Calculated properties

| formula | symmetry | case | lab value | theory | result |
|---|---|---|---|---|---|
| MgC2 | P42/mnm | - | a = 3.934, c = 5.021 Å (powder, diffraction), density 2.1 g/cm³ (tetragonal) | HSE06 | lattice constant a 3.926 Å; lattice constant c 4.943 Å; density 2.107 g/cm³; mean distance to the nearest neighbour 1.547 Å; shortest distance from C to its first shell of neighbours 1.244 Å; longest distance from C to its first shell of neighbours 1.244 Å |
| ordered Hg₀.₅Zn₀.₅S₀.₅Se₀.₅ | No. 160 | +3% isotropic strain within the (0001) plane | - | PBEsol | lattice constant a 4.154 Å; lattice constant c 19.83 Å; density 6.339 g/cm³; mean distance to the nearest neighbour 2.467 Å; shortest distance from Hg to its first shell of neighbours 2.527 Å; longest distance from Hg to its first shell of neighbours 2.624 Å |
| In₃Ga₃PSb₅ | No. 25 | -3.6% isotropic strain within the (001) plane | - | r²SCAN | lattice constant a 5.354 Å; lattice constant b 5.403 Å; lattice constant c 10.11 Å; density 6.778 g/cm³; mean distance to the nearest neighbour 2.756 Å; shortest distance from Sb to its first shell of neighbours 2.615 Å |
| CrCo₂ | No. 63 | - | - | r²SCAN | lattice constant a 2.458 Å; lattice constant b 12.78 Å; lattice constant c 3.931 Å; density 9.135 g/cm³; mean distance to the nearest neighbour 2.422 Å; shortest distance from Cr to its first shell of neighbours 2.424 Å |
| PtZn2Al | P63/mmc | - | - | r²SCAN | lattice constant a 4.217 Å; lattice constant c 8.028 Å; density 9.478 g/cm³; mean distance to the nearest neighbour 2.528 Å |
| TaMo₃Se₆Te₂ | No. 187 | - | - | rev-vdW-DF2 | lattice constant a 3.351 Å; lattice constant c 26.92 Å; density 7.598 g/cm³; mean distance to the nearest neighbour 2.613 Å |
| La₄CuO₇ | No. 12 | P = 20 GPa | - | r²SCAN | lattice constant a 12.98 Å; lattice constant b 3.928 Å; lattice constant c 8.718 Å; density 7.547 g/cm³; mean distance to the nearest neighbour 2.135 Å; shortest distance from La to its first shell of neighbours 2.211 Å |
| Nb₂GeSe₂ | No. 166 | -3.6% uniaxial deformation along [11̄00] | - | r²SCAN+D3(BJ) | lattice constant a 3.539 Å; lattice constant c 27.39 Å; density 6.822 g/cm³; mean distance to the nearest neighbour 2.569 Å; shortest distance from Se to its first shell of neighbours 2.621 Å; longest distance from Se to its first shell of neighbours 2.635 Å |
| Cu₅Si | No. 189 | - | Cu5Si (γ, β-Mn type, P4132): density 7.94 g/cm³ | r²SCAN | lattice constant a 4.398 Å; lattice constant c 4.139 Å; density 8.283 g/cm³; mean distance to the nearest neighbour 2.510 Å |
| Ni₂Cu₇Sn₃ | No. 44 | - | - | r²SCAN | lattice constant a 3.882 Å; lattice constant b 11.55 Å; density 9.337 g/cm³; mean distance to the nearest neighbour 2.626 Å |
| cubic perovskite BaVO₃ | - | +1.5% uniaxial deformation along [111] | unstrained BaVO3 (Pm-3m): a = 3.943 Å (295 K, Rietveld analysis of diffraction data) | PBEsol | lattice constant a 3.910 Å; density 6.566 g/cm³; mean distance to the nearest neighbour 2.114 Å; shortest distance from Ba to its first shell of neighbours 2.748 Å; longest distance from Ba to its first shell of neighbours 2.781 Å; mean transverse strain -0.310 % |
| LuNi5 | P6/mmm | - | a = 4.832 Å | PBEsol | lattice constant a 4.760 Å; lattice constant c 3.896 Å; density 10.17 g/cm³; mean distance to the nearest neighbour 2.443 Å; shortest distance from Lu to its first shell of neighbours 2.748 Å; longest distance from Lu to its first shell of neighbours 3.076 Å |
| ordered WSe₀.₅Te₁.₅ | No. 6 | - | - | r²SCAN+D3(BJ) | lattice constant a 6.257 Å; lattice constant b 3.431 Å; lattice constant c 7.068 Å; density 9.079 g/cm³; mean distance to the nearest neighbour 2.652 Å; β of the conventional cell 90.92 ° |
| IrCo₄ | No. 12 | -1.6% uniaxial deformation along [100] | - | PBEsol | lattice constant a 8.188 Å; lattice constant b 2.556 Å; lattice constant c 6.111 Å; density 12.83 g/cm³; mean distance to the nearest neighbour 2.437 Å; shortest distance from Co to its first shell of neighbours 2.422 Å |
| cubic perovskite CaVO₃ | - | - | a = 3.76 Å (cubic perovskite); CaVO3 (perovskite type, Pnma): density 4.291 g/cm³ (X-ray cell volume) | r²SCAN | lattice constant a 3.780 Å; density 4.274 g/cm³; mean distance to the nearest neighbour 2.047 Å |
| Co₅Ge | No. 65 | - | - | PBEsol | lattice constant a 3.511 Å; lattice constant b 10.51 Å; lattice constant c 3.478 Å; density 9.501 g/cm³; mean distance to the nearest neighbour 2.416 Å |
| MgLa₃Ce₃Sn | No. 115 | - | - | PBEsol | lattice constant a 4.865 Å; lattice constant c 9.587 Å; density 7.172 g/cm³; mean distance to the nearest neighbour 3.401 Å; shortest distance from Ce to its first shell of neighbours 3.386 Å; longest distance from Ce to its first shell of neighbours 3.444 Å |
| ScTe | No. 194 | - | a = 4.097, c = 13.602 Å (293 K, diffraction); ScTe (hexagonal, P63/mmc): density 5.65 g/cm³ (298 K) | r²SCAN | lattice constant a 4.131 Å; lattice constant c 13.75 Å; density 5.640 g/cm³; mean distance to the nearest neighbour 2.919 Å; shortest distance from Te to its first shell of neighbours 2.898 Å; longest distance from Te to its first shell of neighbours 2.983 Å |
| Na₂Sc₂SbCl₅ | No. 139 | P = 1 GPa | - | r²SCAN+D3(BJ) | lattice constant a 5.481 Å; lattice constant c 16.29 Å; density 2.951 g/cm³; mean distance to the nearest neighbour 2.608 Å; mean distance from the Sc site to its 6 nearest neighbours 2.654 Å |
| FePt6Ni | P4/mmm | +2% biaxial strain in the (001) plane | - | PBEsol | lattice constant a 3.917 Å; lattice constant c 7.474 Å; density 18.61 g/cm³; mean distance to the nearest neighbour 2.705 Å; shortest distance from Fe to its first shell of neighbours 2.703 Å; longest distance from Fe to its first shell of neighbours 2.770 Å |
| ordered Sn₀.₂₅Ge₀.₇₅Se₀.₇₅Te₀.₂₅ | No. 6 | +1.2% isotropic strain within the (001) plane | - | r²SCAN+rVV10 | lattice constant a 4.782 Å; lattice constant b 3.996 Å; lattice constant c 11.04 Å; density 5.516 g/cm³; mean distance to the nearest neighbour 2.620 Å; shortest distance from Sn to its first shell of neighbours 2.772 Å |
| Ni₃B₂ | No. 71 | +1% uniaxial deformation along [001] | unstrained Ni3B2 (phase not stated): density 7.5 g/cm³ (pycnometric) | r²SCAN | lattice constant a 3.027 Å; lattice constant b 4.418 Å; lattice constant c 6.311 Å; density 7.779 g/cm³; mean distance to the nearest neighbour 1.964 Å; shortest distance from Ni to its first shell of neighbours 2.013 Å |
| Ag₅Te₂Se | No. 15 | - | - | r²SCAN | lattice constant a 4.637 Å; lattice constant b 13.68 Å; lattice constant c 13.21 Å; density 6.926 g/cm³; mean distance to the nearest neighbour 2.657 Å; β of the conventional cell 90.80 ° |
| Rb₄PtAs₂ | No. 166 | P = 3 GPa | - | r²SCAN | lattice constant a 5.614 Å; lattice constant c 26.88 Å; density 4.663 g/cm³; mean distance to the nearest neighbour 2.918 Å; shortest distance from Pt to its first shell of neighbours 2.327 Å; longest distance from Pt to its first shell of neighbours 2.327 Å |